DFT results

Q: What does PBE give for intermetallic Li3NiCu2Al3 (P-62m)?
A: The atomic volume is 13.7 Å3/atom.

Task: estimate the PBEsol result for La2AlSi (lanthanum aluminum silicide) (Amm2).
Answer: atomic volume 26.3 Å3/atom

Q: What does r2SCAN give for intermetallic SrCu (P6_3/mmc)?
A: The atomic volume is 31.2 Å3/atom.

Task: estimate the r2SCAN result for RbKCdSiS4 (I-4).
Answer: atomic volume 27.0 Å3/atom

Q: What does HSE06 give for thenardite-type cadmium orthosilicate?
A: The atomic volume is 12.6 Å3/atom.

Q: What does r2SCAN give for Ta2NbN5 (tantalum niobium nitride) (Cmcm)?
A: The atomic volume is 12.8 Å3/atom.

Q: What does PBE give for intermetallic Mg5HgIn3Al (R3m)?
A: The atomic volume is 22.5 Å3/atom.

Task: estimate the r2SCAN result for NaNbN2 (sodium niobium nitride) (Cm) (spin-paired calculation).
Answer: atomic volume 12.1 Å3/atom

Task: estimate the r2SCAN result for AgCdAsO4 (Fdd2).
Answer: atomic volume 13.6 Å3/atom

Task: estimate the r2SCAN result for Li2PdP (F-43m).
Answer: atomic volume 12.6 Å3/atom

Task: estimate the r2SCAN result for CaNi2P2 (calcium nickel phosphide) (I4/mmm).
Answer: atomic volume 14.1 Å3/atom

Q: What does r2SCAN give for intermetallic Li6Rh7Al16 (Fm-3m)?
A: The atomic volume is 15.4 Å3/atom.

Q: What does r2SCAN+rVV10 give for RbNa2Nb3O9 (rubidium sodium niobium oxide) (Cm)?
A: The atomic volume is 12.7 Å3/atom.

Task: estimate the r2SCAN result for Hf2TlS (hafnium thallium sulfide) (P-6m2).
Answer: atomic volume 20.0 Å3/atom

Q: What does r2SCAN+rVV10 give for Na2ThP2 (sodium thorium phosphide) (P-3m1)?
A: The atomic volume is 24.3 Å3/atom.

Q: What does r2SCAN+rVV10 give for Ca2AlSiH2 (R3m)?
A: The atomic volume is 18.5 Å3/atom.

Task: estimate the r2SCAN result for LiLaGeS4 (P2_1).
Answer: atomic volume 25.1 Å3/atom

Q: What does r2SCAN give for BaFe2Al6Si3 (barium iron aluminum silicide) (P6/mmm)?
A: The atomic volume is 16.7 Å3/atom.

Q: What does r2SCAN+rVV10 give for AgSe (silver selenide) (R-3m)?
A: The atomic volume is 24.6 Å3/atom.

Task: estimate the r2SCAN result for copper barium tin selenide (Ama2).
Answer: atomic volume 26.7 Å3/atom
Experimentally, it has a volume of 26.37 Å³/atom (298 K, diffraction).

Task: estimate the r2SCAN+rVV10 result for RbB2F7 (P1).
Answer: atomic volume 13.3 Å3/atom

Task: estimate the r2SCAN result for scrutinyite (lead dioxide).
Answer: atomic volume 13.7 Å3/atom
In the lab, it shows a volume of 13.49 Å³/atom (diffraction).

Q: What does r2SCAN give for Ca2ScAsO6 (C2/m)?
A: The atomic volume is 11.2 Å3/atom.

Task: estimate the r2SCAN result for TiOF2 (P2/m).
Answer: atomic volume 13.9 Å3/atom

Q: What does r2SCAN+rVV10 give for Na2ZnSiTe4 (C2)?
A: The atomic volume is 30.7 Å3/atom.

Q: What does r2SCAN+D4 give for antimony oxybromide (C2/m)?
A: The atomic volume is 24.5 Å3/atom.

Task: estimate the vdW-DF-cx result for antiperovskite K3OBr.
Answer: atomic volume 27.9 Å3/atom

Task: estimate the r2SCAN result for Li6BeO4 (lithium beryllium oxide) (Pban).
Answer: atomic volume 7.9 Å3/atom

Task: estimate the r2SCAN result for TlSe-type KInS2.
Answer: atomic volume 25.7 Å3/atom
Experiment gives KInS2 (C2/c) a volume of 27.91 Å³/atom (diffraction).

Task: estimate the r2SCAN result for NaIrS2 (sodium iridium sulfide) (P6_3/mmc).
Answer: atomic volume 18.2 Å3/atom

Task: estimate the r2SCAN result for Li2Pt2B (lithium platinum boride) (P4/mbm).
Answer: atomic volume 13.6 Å3/atom

Q: What does r2SCAN give for CaAu2Ge2 (calcium gold germanide) (I4/mmm)?
A: The atomic volume is 20.4 Å3/atom.
When it is measured, the volume is 20.08 Å³/atom (diffraction).